Simulation summary

At the HSE06@PBE level, a sheet of Be2SnSe6O shows an E_vac − E_CBM of 4.25 eV.
At the PBE level, O8Si3Sn (space group Fmm2) (under 4 GPa) shows an atomic volume of 19.6 Å3/atom.
According to PBE, BiGa2P (space group R3m) (uniaxial strain ε = -2% along [0001]) has an atomic volume of 26.6 Å3/atom.
At the LDA level, CoNi2PdSi8 (space group Cm) ((001) in-plane biaxial strain of +1.6%) shows a near-Fermi-level density of states (DOS, window half-width ≈ 0.4 eV) of 0.230 states/eV per atom.
At the AM05 level, CSi7 (space group Amm2) (uniaxially strained by +1% along [010], zero transverse strain) shows a near-Fermi-level density of states (DOS, window half-width ≈ 0.2 eV) of 0.105 states/eV per atom.
At the PBE+U level, BiMn2O7V (space group Cm) ((001) biaxial strain, ε∥ = +2%, ε⊥ = 0) shows a largest local magnetic moment (spin contribution) of 3.902 Bohr magnetons.
According to PET-OMat-S (machine-learned potential), Co3Ni2Si10 (space group R-3m) ((11-20) in-plane biaxial strain of -4.5%) has an atomic volume of 12.3 Å3/atom.
At the MACE-MPA-0 (machine-learned potential) level, AlCdInO4 (space group R3m) shows a bulk modulus K of 144 GPa.
According to MACE-MPA-0 (machine-learned potential), FeLiN (space group P63mc) (uniaxial strain ε = +1.5% along [0001]) (remark: doubtful: it relaxed to a cell whose proportions differ from the given one's by over 8%; without LO-TO splitting) has a highest optical phonon frequency at Γ of 431 1/cm.
At the SevenNet-0 (machine-learned potential) level, Ge3Si7 (space group Cm) shows an atomic volume of 21.3 Å3/atom.
According to rSCAN, GeHfNiSi (space group Pm) (keeping the TiNiGeSi lattice) has a near-Fermi-level density of states (DOS, window half-width ≈ 0.2 eV) of 0.446 states/eV per atom.
According to PET-OMAD-S (machine-learned potential), CNVW (space group R3m) has an elastic stiffness c44 of 162.5 GPa, an isotropic Poisson ratio (VRH) of 0.296, a polycrystalline longitudinal sound velocity of 6.665 km/s, a shear sound speed (polycrystalline) of 3.586 km/s and a θD from elastic constants of 562.4 K.
At the PBEsol level, ZnO (space group F-43m) (-1.5% biaxial strain in the (110) plane) shows an atomic volume of 11.7 Å3/atom. When unstrained ZnO (P63mc) is measured, the volume is 11.90 Å³/atom (293 K, diffraction).
According to PBE0@PBE, rhombohedral MoS2 ((0001) biaxial strain, ε∥ = +1.5%, ε⊥ = 0) has a calculated band gap Eg of 1.81 eV.
According to PET-OMat-S (machine-learned potential), MgO4Zn3 (space group Pm) has an atomic volume of 12.4 Å3/atom.
According to PET-OMat-S (machine-learned potential), Au5Pt3 (space group P4mm) has a formation energy from the elements of 0.01 eV/atom.
At the PBEsol level, Ge3N4 (space group I-43d) shows a calculated band gap Eg of 1.89 eV.
According to PBEsol, CuNiAuZn (space group F-43m) has a D_calc of 12.22 g/cc, a mean nearest-neighbour (NN) spacing of 2.570 Å, a cell parameter a of 5.935 Å and a mean distance between the copper site and the 8 closest atoms of 2.570 Å.
According to LDA, InN2Sc (space group R-3m) (uniaxial strain ε = -0.75% along [0001]) has an atomic volume of 11.6 Å3/atom.
According to SevenNet-0 (machine-learned potential), AlInO3 (space group R32) (uniaxial strain ε = +3% along [1-100]) has a total energy per atom referenced to zero strain of 6.038 meV atom⁻¹ and a uniaxial stress (+ tensile, − compressive) of 5.831 GPa.
According to PBEsol, Pt6Si2Ge (space group P-6) has a formation energy from the elements of -0.58 eV/atom.
According to PBE+D3(BJ), AlVTe4 (space group P-6m2) has a magnetic moment of 0.15 Bohr magnetons per atom.
At the PET-OMat-S (machine-learned potential) level, B2C2Gd (space group P4/mbm) shows an atomic volume of 10.5 Å3/atom.
According to PBE, NaO2V (space group C2/m) (remark: doubtful: it includes the strain energy of another functional's geometry) has a formation energy from the elements of -2.05 eV/atom.